RhNiCu3Al5 (P4mm, #99), +2% biaxial strain in the (100) plane by WC => calculated band gap 0.00 eV
Fr2P3 (Fmmm, #69) by hybrid DFT (HSE06) => calculated band gap 1.37 eV
YAgSn (P6_3mc, #186) by DFT (r2SCAN) => calculated band gap 0.00 eV
Ga4Al3InAs6Sb2 (Cm) by HSE12 => calculated band gap 1.20 eV
InGa3Al4N8 (P3m1, #156) by DD-RSH-CAM => calculated band gap 3.07 eV
AsTe (Fm-3m, #225), -1% uniaxial strain along [001] by DFT-PBEsol => calculated band gap 0.00 eV
YSn3 (Pm-3m, #221), on the lattice of USn3 by DFT-PBEsol => calculated band gap 0.00 eV
Ba2UNiO6 (Fm-3m) by DFT-PBEsol => calculated band gap 0.88 eV
Mo4Cr3WMn4Ga4 (P-43m), on the lattice of Mo4Cr3WMn4Al4 by AM05 => calculated band gap 0.00 eV
Ag2CdSiTe4 (Ama2, #40) by DFT (LDA) => calculated band gap 0.00 eV
AgCuZnGeTe4 (I-4, #82), -1% biaxial strain in the (001) plane by hybrid DFT (HSE06) (remark: doubtful) => calculated band gap 0.37 eV
BaAlAsPO8 (P3m1, #156), +1.8% shear strain between [1-100] and [0001] by hybrid DFT (HSE06) => calculated band gap 0.00 eV
GaAl3SbPAs2 (Imm2, #44), Imm2 order with 100% unlike pairs by hybrid DFT (HSE06) => calculated band gap 1.19 eV
FeB-type MnB (Pnma), spins 90° spiral by DFT (LDA) => calculated band gap 0.00 eV [experiment: MnB (Pnma): band gap = 0 eV (a metal, no gap)]
Rb2SBr4 (I4/mmm, #139) by HSEsol => calculated band gap 3.06 eV
La3SnO2 (I4/mmm, #139) by HSE12 => calculated band gap 0.00 eV
C7H7IO4 (P-1, #2) by DFT (LDA) => calculated band gap 2.32 eV
Hf2ZrCo (Cmc21), -2.4% uniaxial strain along [100] by hybrid DFT (HSE06) => calculated band gap 0.00 eV
Li3AgI4 (Fmm2) by DSH => calculated band gap 5.77 eV
Nb2Fe3Al (P4/mmm, #123) by DFT (r2SCAN) => calculated band gap 0.00 eV
Pb2Zn3Se5 (R3m, #160), at 3 GPa by hybrid DFT (HSE06) => calculated band gap 0.98 eV
CsCrSb2S7 (C2, #5) by DFT (r2SCAN) => calculated band gap 1.50 eV
CoRuCuAl2 (P4mm, #99) by hybrid DFT (HSE06) => calculated band gap 0.00 eV
chalcopyrite ZnSnAs2 (I-42d), +1.5% biaxial strain in the (001) plane by hybrid DFT (HSE06) => calculated band gap 0.53 eV [experiment: unstrained ZnSnAs2 (I-42d): band gap = 0.7 eV (polycrystal, thermal gap from Arrhenius slope of high-temperature conductivity)]